Computed values

MACE-MPA-0 (machine-learned potential) predicts that HfNi₂Si₂ (I4/mmm, #139) has a V/N of 13.6 Å³ per atom. MACE-MPA-0 (machine-learned potential) predicts that LaCo2B2 (I4/mmm) has an enthalpy of formation of -0.49 eV per atom. DFT-PBE predicts that the (100) facet of GeHfO₄ (Cmmm, #65) (13.1 Å thick film) has an EA of 6.66 eV. Experimentally, Zn0.8Cd0.2S (alloy, F-43m) has a band gap of 3.25 eV (film, 190 nm, optical absorption). DFT-PBEsol gives a substitutional Li impurity at the Zn site (site 1 of 2) in ordered Zn₀.₈Cd₀.₂S (I4̄m2, #119) (doped with 12.5% lithium) a calculated largest Eg near the Fermi energy of 1.892 eV and a calculated energy separation between the highest filled and lowest empty states of 0.000 eV. As measured, NbB2 (P6/mmm) has a work function of 3.65 eV (thermionic emission). DFT (LDA) gives the (112̄0) facet of hexagonal NbB₂ (9.3 Å thick film) a work function φ of 4.99 eV. DFT-PBEsol gives a neutral N interstitial in ScIn2AlN4 (C2/m) (32-atom cell) a displacement d_max of the most displaced host atom of 0.676 angstrom. Stillinger-Weber (force field) predicts that ordered Cd₀.₅Hg₀.₅S (P4̄m2, #115) has a bulk modulus of 65 GPa. hybrid DFT (HSE06) gives the (110) facet of MgPb₄SnS₆ (P2/m, #10) (3.6 Å thick film) a calculated E_gap of 0.79 eV.